Computed values

| formula | space group | case | functional | mean atomic volume [Å3/atom] | lab value |
|---|---|---|---|---|---|
| Ti4TaW3C4 | Cm | - | PBEsol | 12.6 | - |
| Co4Al3Si | R3 | biaxial ε∥ = -0.8%, (0001) plane | PBE | 11.8 | - |
| KLaHf2Se6 | P4/mmm | - | PET-OMat-S (machine-learned potential) | 28.2 | - |
| Mo3Te | Fm-3m | - | LDA | 15.9 | - |
| fcc palladium | - | - | rVV10 | 15.8 | volume 14.75 Å³/atom (diffraction) |
| AuLi2Cl3 | Cmcm | - | revPBE+D3 | 18.7 | - |
| ordered Ga0.2Al0.8As | R3m | biaxial ε∥ = -1%, (11-20) plane | PBEsol | 22.6 | - |
| Sr2ZnN2 | I4/mmm | - | LDA | 17.9 | volume 19.24 Å³/atom (diffraction) |
| PbCdCl4 | P4/mmm | - | optB88-vdW | 25.9 | - |
| cubic zinc telluride | - | biaxial ε∥ = -1%, (111) plane | bond-order (force field) | 27.1 | unstrained ZnTe (F-43m): volume 28.22 Å³/atom (diffraction) |
| bcc magnesium | - | - | AM05 | 22.4 | Mg (P63/mmc): volume 23.24 Å³/atom (diffraction) |
| MoCrO4 | Cmm2 | -1% uniaxial strain along [100] | PBE | 10.5 | - |
| Ti3Al3C5 | P63/mmc | - | r2SCAN+SOC | 10.6 | - |
| lead zirconate | Amm2 | biaxial ε∥ = +0.8%, (001) plane | r2SCAN | 14.8 | unstrained PbZrO3 (Amm2): volume 14.36 Å³/atom (diffraction) |
| ordered Sn0.5Ge0.25Si0.25 | Pmm2 | biaxial ε∥ = -2%, (001) plane | PBE | 28.4 | - |
| Mg10TlIn | C2 | biaxial ε∥ = -3.6%, (001) plane | r2SCAN | 21.8 | - |